{"compound": "cristobalite-type GeO2", "space_group": "P4_12_12", "measured": "GeO2 (phase not stated): formation enthalpy -2.004 eV/atom (298 K)", "method": "DFT (PBE)", "enthalpy of formation [eV atom⁻¹]": -1.61}
{"compound": "wurtzite CdSe", "space_group": "P63mc", "measured": "band gap 1.74 eV (hexagonal)", "method": "HSE06+D3(BJ)", "remark": "doubtful: differences from other cells or methods may come from unequal k-meshes, smearings or other settings", "calculated electronic band gap [eV]": 1.63}
{"compound": "TiSiO4", "space_group": "F-43m", "system": "in the unit cell of SnSiO4", "method": "PBE+U", "remark": "doubtful", "harmonic average of the effective mass of holes over crystal directions [m_0]": 1.799}
{"compound": "Ga3AlP4", "space_group": "Amm2", "system": "(001) in-plane biaxial strain of -0.75%", "method": "WC", "calculated direct band gap [eV]": 1.517}
{"compound": "Hf3Ti5N8", "space_group": "Pmmm", "system": "uniaxial strain ε = +1.6% along [100]", "method": "DFT (PBEsol)", "D(E) averaged from about 0.4 eV below to about 0.4 eV above E_F [states/eV per atom]": 0.428}
{"compound": "SrZn2Ge2", "space_group": "I4/mmm", "system": "(001) in-plane biaxial strain of -2%", "measured": "unstrained SrZn2Ge2 (I4/mmm): a = 4.391, c = 10.632 Å (powder XRD)", "method": "DFT (r2SCAN)", "lattice constant a [Å]": 4.298, "lattice parameter c [Å]": 10.72, "density ρ [g/cm3]": 6.098, "mean nearest-neighbor separation [Å]": 2.709, "shortest Sr–neighbor distance in the first coordination shell [Å]": 3.298, "longest Sr bond length in the first coordination shell [Å]": 3.435}
{"compound": "Mn2NAs", "space_group": "P-6m2", "method": "DFT (PBEsol)", "remark": "doubtful", "enthalpy of formation [eV atom⁻¹]": -0.14}
{"compound": "GeHf3O8", "space_group": "P312", "method": "PET-OMAD-S+D3(BJ) (machine-learned potential)", "volume [Å³ per atom]": 26.2}
{"compound": "InSbO2S2", "space_group": "Cmmm", "method": "AM05", "remark": "doubtful: it includes the strain energy of another functional's geometry", "enthalpy of formation [eV atom⁻¹]": -0.67}
{"compound": "LiCuBr2", "space_group": "P-4m2", "system": "-1.5% biaxial strain in the (001) plane", "method": "r2SCAN+D3(BJ)", "volume [Å³ per atom]": 22.3}
{"compound": "TiSiN2O", "space_group": "Cc", "system": "+0.5% uniaxial strain along [001]", "method": "DFT (PBEsol)", "frequency of the lowest Γ-point optical mode (negative values denote imaginary frequencies) [cm-1]": 140.4}
{"compound": "LiCu3", "space_group": "I4/mmm", "system": "(110) in-plane biaxial strain of -0.5%", "method": "DFT (PBE)", "calculated electronic band gap [eV]": 0.00}
{"compound": "TiNbS4", "space_group": "Cmmm", "method": "DFT (PBEsol)", "volume [Å³ per atom]": 19.3}
{"compound": "Ba2ZrTiO6", "space_group": "Pmm2", "method": "AM05", "calculated direct band gap [eV]": 2.683}
{"compound": "Ge8Si7C", "space_group": "Cm", "system": "under 4 GPa", "method": "DFT-LDA", "longest Ge bond length in the first coordination shell [Å]": 2.418, "(V − V_0)/V_0 [%]": -3.974}
{"compound": "CsCuO2", "space_group": "Cmcm", "method": "TPSS", "remark": "doubtful", "harmonic average of the effective mass of holes over crystal directions [m_0]": 3.672}